AlBNP [P3m1], ε_[112̄0] = -0.5%, uniaxial; PBEsol on HSE06 bands with spin–orbit coupling; directionally averaged electron mobility at 300 K 356.4 cm²/Vs; μ_e along the stress axis at 300 K 290.5 cm²/Vs; mean transverse electron mobility (⊥ to the loading axis, 300 K) 389.4 cm²/Vs; isotropically averaged hole mobility (T = 300 K) 226.1 cm²/Vs; μ_p (∥ stress, 300 K) 418.3 cm²/Vs; mean hole mobility transverse to the applied stress at 300 K 130.0 cm²/Vs
zinc blende AlP [F4̄3m], under biaxial strain of +1% in the (001) plane; PBEsol on HSE06 bands with spin–orbit coupling; directionally averaged electron mobility at 300 K 619.2 cm²/Vs; directionally averaged electron mobility in the plane of the applied strain at T = 300 K 778.9 cm²/Vs; electron mobility μ_⊥ (perpendicular to the strained plane, T = 300 K) 299.9 cm²/Vs; isotropically averaged hole mobility (T = 300 K) 150.1 cm²/Vs; average hole drift mobility in the plane of strain at 300 K 139.8 cm²/Vs; μ_h (300 K, perpendicular to the strained plane) 170.9 cm²/Vs; vs measured: unstrained AlP (F-43m): electron mobility 80 cm²/(V s) (295 K, Hall mobility)
InAlPAs [Pmm2], under biaxial strain of -1.5% in the (001) plane; PBEsol on HSE06 bands with spin–orbit coupling; directionally averaged electron mobility at 300 K 373.7 cm²/Vs; directionally averaged electron mobility in the plane of the applied strain at T = 300 K 307.4 cm²/Vs; electron mobility μ_⊥ (perpendicular to the strained plane, T = 300 K) 506.1 cm²/Vs; isotropically averaged hole mobility (T = 300 K) 275.1 cm²/Vs; average hole drift mobility in the plane of strain at 300 K 312.5 cm²/Vs; μ_h (300 K, perpendicular to the strained plane) 200.3 cm²/Vs
cubic BAs, P = 10 GPa; PBEsol on HSE06 bands with spin–orbit coupling; directionally averaged electron mobility at 300 K 1450 cm²/Vs; isotropically averaged hole mobility (T = 300 K) 2070 cm²/Vs
MgCdSe₂ [R3̄m]; PBEsol on HSE06 bands with spin–orbit coupling; directionally averaged electron mobility at 300 K 165.6 cm²/Vs; μ_e,ab (300 K) 163.3 cm²/Vs; c-axis electron mobility μ_n (300 K) 170.1 cm²/Vs; isotropically averaged hole mobility (T = 300 K) 20.34 cm²/Vs; mobility of holes parallel to the basal plane at T = 300 K 24.48 cm²/Vs; 300 K hole mobility along the crystallographic c axis 12.07 cm²/Vs
2H-SnS2 [P-3m1], -1.5% biaxial strain in the (0001) plane; PBEsol on HSE06 bands with spin–orbit coupling; directionally averaged electron mobility at 300 K 73.61 cm²/Vs; directionally averaged electron mobility in the plane of the applied strain at T = 300 K 80.98 cm²/Vs; electron mobility μ_⊥ (perpendicular to the strained plane, T = 300 K) 58.87 cm²/Vs; vs measured: unstrained SnS2 (P-3m1): electron mobility 51.5 cm²/(V s) (295 K, Hall mobility, highest value in a review's table)
zinc blende GaN; PBEsol on HSE06 bands with spin–orbit coupling; directionally averaged electron mobility at 300 K 1855 cm²/Vs; isotropically averaged hole mobility (T = 300 K) 87.45 cm²/Vs; vs measured: electron mobility 760 cm²/(V s) (β, 300 K), hole mobility 350 cm²/(V s) (zincblende)
wurtzite BeTe; PBEsol on HSE06 bands with spin–orbit coupling (remark: doubtful); directionally averaged electron mobility at 300 K 226.5 cm²/Vs; μ_e,ab (300 K) 295.6 cm²/Vs; c-axis electron mobility μ_n (300 K) 88.30 cm²/Vs; isotropically averaged hole mobility (T = 300 K) 1037 cm²/Vs; mobility of holes parallel to the basal plane at T = 300 K 1293 cm²/Vs; vs measured: BeTe (zincblende, F-43m): hole mobility 20 cm²/(V s) (298 K)
zinc blende SnC; PBEsol on HSE06 bands with spin–orbit coupling; directionally averaged electron mobility at 300 K 7379 cm²/Vs; isotropically averaged hole mobility (T = 300 K) 280.2 cm²/Vs
Zn₂STe [R3m]; PBEsol on HSE06 bands with spin–orbit coupling; directionally averaged electron mobility at 300 K 489.9 cm²/Vs; μ_e,ab (300 K) 478.6 cm²/Vs; c-axis electron mobility μ_n (300 K) 512.7 cm²/Vs; directionally averaged electron mobility in the plane of the applied strain at T = 300 K 478.6 cm²/Vs; electron mobility μ_⊥ (perpendicular to the strained plane, T = 300 K) 512.7 cm²/Vs; isotropically averaged hole mobility (T = 300 K) 183.2 cm²/Vs
delafossite AgInO₂, under biaxial strain of +4.5% in the (0001) plane; PBEsol on HSE06 bands with spin–orbit coupling; directionally averaged electron mobility at 300 K 254.9 cm²/Vs; directionally averaged electron mobility in the plane of the applied strain at T = 300 K 245.2 cm²/Vs; electron mobility μ_⊥ (perpendicular to the strained plane, T = 300 K) 274.4 cm²/Vs; vs measured: AgInO2 (delafossite, R-3m): electron mobility 1.4 cm²/(V s) (film, 3.3e+20 carriers per cm³, 298 K, Hall mobility, n-type, Sn doped)
ZnSiN2 [R3m], +4.5% biaxial strain in the (11-20) plane; PBEsol on HSE06 bands with spin–orbit coupling; directionally averaged electron mobility at 300 K 444.3 cm²/Vs; directionally averaged electron mobility in the plane of the applied strain at T = 300 K 395.0 cm²/Vs; electron mobility μ_⊥ (perpendicular to the strained plane, T = 300 K) 542.8 cm²/Vs; isotropically averaged hole mobility (T = 300 K) 36.19 cm²/Vs; average hole drift mobility in the plane of strain at 300 K 11.65 cm²/Vs; μ_h (300 K, perpendicular to the strained plane) 85.26 cm²/Vs
GaBP₂ [P4̄m2], under biaxial strain of +2% in the (001) plane; PBEsol on HSE06 bands with spin–orbit coupling (remark: doubtful); directionally averaged electron mobility at 300 K 345.1 cm²/Vs; directionally averaged electron mobility in the plane of the applied strain at T = 300 K 438.7 cm²/Vs; electron mobility μ_⊥ (perpendicular to the strained plane, T = 300 K) 157.8 cm²/Vs; μ_h (300 K, perpendicular to the strained plane) 670.9 cm²/Vs
GaAl₂N₃ [P3m1], under biaxial strain of -3% in the (0001) plane; PBEsol on HSE06 bands with spin–orbit coupling; directionally averaged electron mobility at 300 K 416.0 cm²/Vs; directionally averaged electron mobility in the plane of the applied strain at T = 300 K 379.8 cm²/Vs; electron mobility μ_⊥ (perpendicular to the strained plane, T = 300 K) 488.5 cm²/Vs; isotropically averaged hole mobility (T = 300 K) 29.25 cm²/Vs; average hole drift mobility in the plane of strain at 300 K 43.38 cm²/Vs; μ_h (300 K, perpendicular to the strained plane) 0.969 cm²/Vs
BSb [F-43m]; PBEsol on HSE06 bands with spin–orbit coupling; directionally averaged electron mobility at 300 K 377.3 cm²/Vs; isotropically averaged hole mobility (T = 300 K) 1858 cm²/Vs
zinc-blende CdTe [F-43m], -0.5% biaxial strain in the (110) plane; PBEsol on HSE06 bands with spin–orbit coupling; directionally averaged electron mobility at 300 K 1311 cm²/Vs; directionally averaged electron mobility in the plane of the applied strain at T = 300 K 1306 cm²/Vs; electron mobility μ_⊥ (perpendicular to the strained plane, T = 300 K) 1320 cm²/Vs; isotropically averaged hole mobility (T = 300 K) 108.5 cm²/Vs; average hole drift mobility in the plane of strain at 300 K 119.8 cm²/Vs; μ_h (300 K, perpendicular to the strained plane) 85.80 cm²/Vs; vs measured: unstrained CdTe (F-43m): electron mobility 1050 cm²/(V s) (300 K, low field), hole mobility 100 cm²/(V s) (maximum value)
cubic ZnTe, P = 1 GPa; PBEsol on HSE06 bands with spin–orbit coupling; directionally averaged electron mobility at 300 K 1484 cm²/Vs; isotropically averaged hole mobility (T = 300 K) 185.6 cm²/Vs; vs measured: ZnTe (F-43m) at ambient pressure: electron mobility 340 cm²/(V s) (298 K), hole mobility 100 cm²/(V s) (298 K)
MgZnO2 [P4/mmm], +2.4% biaxial strain in the (001) plane; PBEsol on HSE06 bands with spin–orbit coupling (remark: doubtful); directionally averaged electron mobility at 300 K 245.6 cm²/Vs; directionally averaged electron mobility in the plane of the applied strain at T = 300 K 244.6 cm²/Vs; electron mobility μ_⊥ (perpendicular to the strained plane, T = 300 K) 247.6 cm²/Vs
PtS [P42/mmc], -0.75% uniaxial strain along [001]; PBEsol on HSE06 bands with spin–orbit coupling; directionally averaged electron mobility at 300 K 368.8 cm²/Vs; μ_e along the stress axis at 300 K 597.6 cm²/Vs; mean transverse electron mobility (⊥ to the loading axis, 300 K) 254.4 cm²/Vs
wurtzite ZnO [P63mc]; PBEsol on HSE06 bands with spin–orbit coupling; directionally averaged electron mobility at 300 K 315.6 cm²/Vs; μ_e,ab (300 K) 340.2 cm²/Vs; c-axis electron mobility μ_n (300 K) 266.4 cm²/Vs; directionally averaged electron mobility in the plane of the applied strain at T = 300 K 340.2 cm²/Vs; electron mobility μ_⊥ (perpendicular to the strained plane, T = 300 K) 266.4 cm²/Vs; vs measured: electron mobility 200 cm²/(V s) (zincite, lattice mobility), electron mobility 150 cm²/(V s) (in the basal plane), electron mobility 167 cm²/(V s) (hexagonal, single crystal, 9.3e+16 carriers per cm³, along c, Hall mobility, hydrothermal, n-type)
zinc blende CdS [F4̄3m], under biaxial strain of -1.5% in the (111) plane; PBEsol on HSE06 bands with spin–orbit coupling; directionally averaged electron mobility at 300 K 389.1 cm²/Vs; directionally averaged electron mobility in the plane of the applied strain at T = 300 K 377.6 cm²/Vs; electron mobility μ_⊥ (perpendicular to the strained plane, T = 300 K) 412.2 cm²/Vs; isotropically averaged hole mobility (T = 300 K) 34.65 cm²/Vs; average hole drift mobility in the plane of strain at 300 K 41.58 cm²/Vs; μ_h (300 K, perpendicular to the strained plane) 20.79 cm²/Vs; vs measured: unstrained CdS (sphalerite, F-43m): electron mobility 20 cm²/(V s); unstrained CdS (wurtzite, P63mc): hole mobility 50 cm²/(V s) (300 K)
2H-AlN, ε_[11̄00] = -1.2%, uniaxial; PBEsol on HSE06 bands with spin–orbit coupling; directionally averaged electron mobility at 300 K 805.1 cm²/Vs; μ_e along the stress axis at 300 K 911.8 cm²/Vs; mean transverse electron mobility (⊥ to the loading axis, 300 K) 751.7 cm²/Vs; isotropically averaged hole mobility (T = 300 K) 61.60 cm²/Vs; μ_p (∥ stress, 300 K) 22.73 cm²/Vs; mean hole mobility transverse to the applied stress at 300 K 81.04 cm²/Vs; vs measured: unstrained AlN (P63mc): electron mobility 426 cm²/(V s); unstrained AlN (wurtzite, P63mc): hole mobility 14 cm²/(V s) (300 K, intrinsic)
Ga₂AlBN₄ [P4̄2m], under biaxial strain of +1.5% in the (001) plane; PBEsol on HSE06 bands with spin–orbit coupling; directionally averaged electron mobility at 300 K 968.8 cm²/Vs; directionally averaged electron mobility in the plane of the applied strain at T = 300 K 967.2 cm²/Vs; electron mobility μ_⊥ (perpendicular to the strained plane, T = 300 K) 972.0 cm²/Vs; isotropically averaged hole mobility (T = 300 K) 65.28 cm²/Vs; average hole drift mobility in the plane of strain at 300 K 65.08 cm²/Vs; μ_h (300 K, perpendicular to the strained plane) 65.70 cm²/Vs
B1 MgO; PBEsol on HSE06 bands with spin–orbit coupling; directionally averaged electron mobility at 300 K 287.5 cm²/Vs; vs measured: electron mobility 10 cm²/(V s) (rocksalt, 300 K, Hall mobility)